## Ba2 F3 Nb1 O2 (No. 119)
r2SCAN+rVV10 results
ΔHf: -3.38 eV/atom

## Re1 Rh1 Zr2 (No. 225)
DFT-r2SCAN results
ΔHf: -0.61 eV/atom

## RaGaSiH (P63mc)
DFT-r2SCAN results
ΔHf: -0.40 eV/atom

## Cd2 La1 O6 Sb1 (No. 146)
DFT-r2SCAN results
ΔHf: -2.03 eV/atom

## P3NS3 (R3)
r2SCAN+rVV10 results
ΔHf: -0.12 eV/atom

## Li2 Mo1 O3 (No. 12)
r2SCAN+U results
ΔHf: -2.16 eV/atom

## Be3 La2 Si3 Th1 (No. 193)
DFT-PBEsol results
ΔHf: -0.60 eV/atom

## Ba1 O6 Pb1 Ti2 (No. 38)
DFT-r2SCAN results
ΔHf: -2.97 eV/atom

## Bi1 Br1 S1 (No. 59)
r2SCAN+rVV10 results
ΔHf: -0.54 eV/atom
lab value: Bi1 Br1 S1 (Pnma): formation enthalpy -168.2 kJ/mol (powder, 298 K, decomposition pressure measurements)

## half-Heusler NbIrSn
DFT (LDA) results
ΔHf: -0.54 eV/atom

## Ag2 F8 In1 Rh1 (No. 2)
r2SCAN+rVV10 results
ΔHf: -1.93 eV/atom

## C1 Mn3 W3 (No. 123)
DFT-r2SCAN results
ΔHf: 0.15 eV/atom